Computed values

DFT-PBEsol predicts that rhombohedral AlScGaInO₆ (R3) (+1% strain along the [0001] axis, no transverse cell relaxation) has a mean distance to the nearest neighbour of 1.972 Å, a shortest distance from Ga to its first shell of neighbours of 1.969 Å and a longest distance from Ga to its first shell of neighbours of 2.123 Å. DFT-PBE gives pyrite-type MgO₂ a volume of 9.9 Å³ per atom. DFT (LDA) gives rhombohedral AlGa₂In₂N₅ (R3m) a volume of 10.2 Å³ per atom. PBE+U gives tetragonal TiSiO₄ (P4₁22) a volume of 20.9 Å³ per atom. DFT-PBE gives orthorhombic Ti₄CN₃ (Cmmm) (under biaxial strain of -1% in the (100) plane) a density of states within about 0.2 eV of the Fermi level of 0.360 states/eV per atom, an energy relative to the unstrained cell of 3.738 meV/atom and a mean in-plane stress, positive in tension of -6.131 GPa. DFT-PBEsol gives trigonal VTa₂N₃ (P3) (using the Ta₂NbN₃ cell parameters) a calculated band gap of 0.00 eV. DFT-PBEsol predicts that BaSrHf2O6 (Imm2) (at 20 GPa) has a volume of 12.6 Å³ per atom. PET-OMat-S (machine-learned potential) gives zinc-blende CdSe (F-43m) (-0.75% biaxial strain in the (111) plane) a volume of 29.6 Å³ per atom. In the lab, unstrained CdSe (P63mc) shows a volume of 28.05 Å³/atom (diffraction). DFT-PBEsol predicts that orthorhombic GeTi₂O₆ (C222) (remark: doubtful) has a mean electron effective mass of 1.57 electron masses. rev-vdW-DF2 gives trigonal Sn₂VS₅Se (P3m1) (-2.4% strain along the [11̄00] axis, no transverse cell relaxation) a density of states within about 0.2 eV of the Fermi level of 0.207 states/eV per atom, a spin polarisation near the Fermi level of 89.20 %, a largest spin moment on one atom of 1.144 μB, an energy relative to the unstrained cell of 5.132 meV/atom and a uniaxial stress, positive in tension of -3.131 GPa. PBE+D3(BJ) predicts that trigonal AlB₂As₃ (P3̄m1) (3 GPa) has a lattice constant a of 3.331 Å, a lattice constant c of 19.32 Å, a density of 4.890 g/cm³, a mean distance to the nearest neighbour of 2.066 Å, a shortest distance from Al to its first shell of neighbours of 2.100 Å and a longest distance from Al to its first shell of neighbours of 2.100 Å. GLLB-SC predicts that WSSe (P-3m1) (+3% biaxial strain in the (0001) plane) has a calculated band gap of 0.93 eV. In experiments on WSSe (P3m1), the optical gap is 1.84 eV (film, 1 layer, photoluminescence band centre). vdW-DF2 gives tetragonal Nb₂SnPb₃O₉ (P4/mmm) (using the Pb₃SnTi₂O₉ cell parameters) a density of states within about 0.4 eV of the Fermi level of 0.271 states/eV per atom. DFT-PBE gives an ultrathin sheet of Sn₂SSe (uniaxial strain of +2.4% parallel to the shortest primitive vector) a calculated band gap of 0.78 eV. DFT-PBEsol predicts that NbSn2Te6 (C2/m) (on the lattice of NbPt2Te6) has a density of states within about 0.2 eV of the Fermi level of 0.569 states/eV per atom. DFT-HSE06 predicts that rhombohedral GaIn₂YO₆ (R3) (+2% uniaxial strain parallel to [11̄00]) has a calculated smallest direct gap of 3.587 eV.